Task: estimate the PET-OMat-S (machine-learned potential) result for BaNbPt4 [F-43m] (remark: without LO-TO splitting).
Answer: ω_max(Γ) 202 cm⁻¹

Task: estimate the DFT (PBEsol) result for the niobium zirconium tin oxide NbZr2SnO8 [No. 38].
Answer: calculated density 6.389 g cm⁻³, mean nearest-neighbour distance 2.046 Å, a-axis lattice constant 3.582 Å, b-axis length 7.232 Å, c-axis length 10.47 Å and average of the 4 shortest interatomic distances from the Nb site 1.974 Å

Q: What does PBE+U give for Fe3 O8 Si2 [No. 14]?
A: The a-axis lattice constant is 5.869 Å, the b-axis length is 4.886 Å, the c-axis length is 10.31 Å and the β (conventional cell) is 91.00 °.

Task: estimate the DFT (LDA) result for BaSrTe2O6 [Pm] (+1% biaxial strain in the (001) plane).
Answer: strain-induced change in total energy 1.044 meV atom⁻¹ and mean in-plane normal stress in the tension-positive convention 1.192 GPa

Task: estimate the DFT (PBEsol) result for the indium gallium arsenide InGa4As5 [No. 160] (external pressure of 2 GPa).
Answer: relative volume variation -2.853 %

Task: estimate the PET-OMat-S+D3(BJ) (machine-learned potential) result for B7 N8 Sc1 [No. 35] (remark: without LO-TO splitting).
Answer: ω_max(Γ) 1549 cm⁻¹

Q: What does DFT (PBE) give for half-Heusler MgAuSn (external pressure of 4.5 GPa)?
A: The average DOS within approximately ±0.2 eV of the Fermi level is 0.335 states/eV per atom, the mean carrier speed at the Fermi energy is 10.20 10⁵ m/s, the free-carrier plasma energy averaged over all directions is 6.722 eV and the product of resistivity and electron mean free path, averaged over directions is 11.88 10⁻¹⁶ Ω m².

Task: estimate the PET-OMat-S (machine-learned potential) result for Zr4CN2 [I4/mmm] (+2% uniaxial strain along [110]).
Answer: volume per atom 14.3 Å3/atom

Task: estimate the GW (G₀W₀@PBE) result for 6H-carborundum [No. 186] (relaxed from P63mc polymorph 2).
Answer: computed Eg^dir 4.089 eV
Measurements on SiC (3C, F-43m) find a smallest direct gap of 6.0 eV (298 K).

Q: What does PET-OMAD-S (machine-learned potential) give for ScInN2 [R-3m]?
A: The bulk modulus B0 is 178 GPa.

Task: estimate the DFT (PBE) result for AgCo3 [Pm-3m].
Answer: net magnetization 1.31 μB per atom

Q: What does DFT (PBEsol) give for the strontium cadmium bismuth fluoride SrCdBiF [No. 129]?
A: The computed Eg^dir is 0.440 eV.

Q: What does DFT (LDA) give for the cadmium copper phosphide Cd3Cu3P4 [No. 111] (external pressure of 2 GPa)?
A: The computed band gap is 0.00 eV.

Task: estimate the DFT (PBEsol) result for the indium gallium phosphide In3Ga4P7 [No. 160].
Answer: a-axis lattice constant 3.975 Å, c-axis length 68.49 Å, calculated density 4.465 g cm⁻³, mean nearest-neighbour distance 2.399 Å, shortest center-to-vertex distance in the P coordination polyhedron 2.346 Å and maximum first-shell P–neighbour separation r_max 2.541 Å

Task: estimate the PBE+D3(BJ) result for Mo2 S3 Te1 [No. 156] (+1.5% [0001] uniaxial strain).
Answer: computed Eg^dir 0.984 eV

Task: estimate the DFT (PBEsol) result for intermetallic Mn2Ni3Zn [No. 123].
Answer: highest spin magnetic moment among all atomic sites 3.354 μB

Q: What does MACE-MPA-0 (machine-learned potential) give for Ge3 Ni3 Pt1 Si1 [No. 6] (applied [100]–[010] shear of +1.5%)?
A: The strain-induced change in total energy is 0.854 meV atom⁻¹ and the shear stress σs is 1.286 GPa.

Q: What does GW (G₀W₀@LDA) give for cubic barium metastannate (+1.5% [110] uniaxial strain)?
A: The computed band gap is 2.27 eV.
In experiments on unstrained BaSnO3 (cubic perovskite, Pm-3m), the band gap is 3.17 eV (single crystal, 5 K, optical absorption).

Task: estimate the SevenNet-l3i5 (machine-learned potential) result for CdSnO3 (cadmium metastannate) [No. 155].
Answer: volume per atom 13.5 Å3/atom

Q: What does SevenNet-l3i5 (machine-learned potential) give for Cd3 Mg3 S5 Se1 [No. 156]?
A: The C44 is 14.34 GPa.

Task: estimate the PET-MAD-S 1.6 (machine-learned potential) result for the tungsten gallium selenide W4GaSe8 [No. 216].
Answer: volume per atom 20.6 Å3/atom

Q: What does optB88-vdW give for AuBiH4 [Cmmm] (at 3 GPa)?
A: The volume per atom is 12.6 Å3/atom.

Q: What does vdW-DF-C09 give for CrPC [R-3m] (at 1 GPa)?
A: The volume per atom is 10.6 Å3/atom.

Q: What does MACE-MPA-0 (machine-learned potential) give for Ge1 Hf1 O8 Si2 [No. 119]?
A: The volume per atom is 10.3 Å3/atom.

Q: What does RPBE give for the hafnium vanadium oxide HfVO4 [No. 115]?
A: The net magnetization is 0.17 μB per atom.

Task: estimate the DFT (PBEsol) result for Ge2 O8 Si1 Sn1 [No. 6] (under uniaxial strain of -4.5% in the [010] direction, other dimensions fixed) (remark: doubtful).
Answer: strain-induced change in total energy 34.75 meV atom⁻¹

Q: What does DFT (r2SCAN) give for intermetallic AlCu [No. 187] (+1% [1-100] uniaxial strain)?
A: The average DOS within approximately ±0.2 eV of the Fermi level is 0.222 states/eV per atom and the mean carrier speed at the Fermi energy is 8.634 10⁵ m/s.

Q: What does GFN1-xTB (tight binding) give for wurtzite gallium monophosphide (-1% [11-20] uniaxial strain)?
A: The strain-induced change in total energy is 0.748 meV atom⁻¹ and the σ_uniaxial (tensile > 0) is -1.078 GPa.

Task: estimate the DFT (r2SCAN) result for the lead zirconium titanium oxide Pb3ZrTi2O9 [No. 6].
Answer: computed band gap 2.44 eV

Task: estimate the r2SCAN+SOC result for B13 Ge2 [No. 166].
Answer: volume per atom 9.3 Å3/atom

Q: What does DFT (PBEsol) give for C2 Si1 Zr1 [No. 160] (+0.75% [0001] uniaxial strain) (remark: doubtful)?
A: The static relative permittivity is 21.0.

Task: estimate the PBE+D3(BJ) result for alpha-ZrNI [Pmmn] (remark: doubtful).
Answer: static relative permittivity 16.8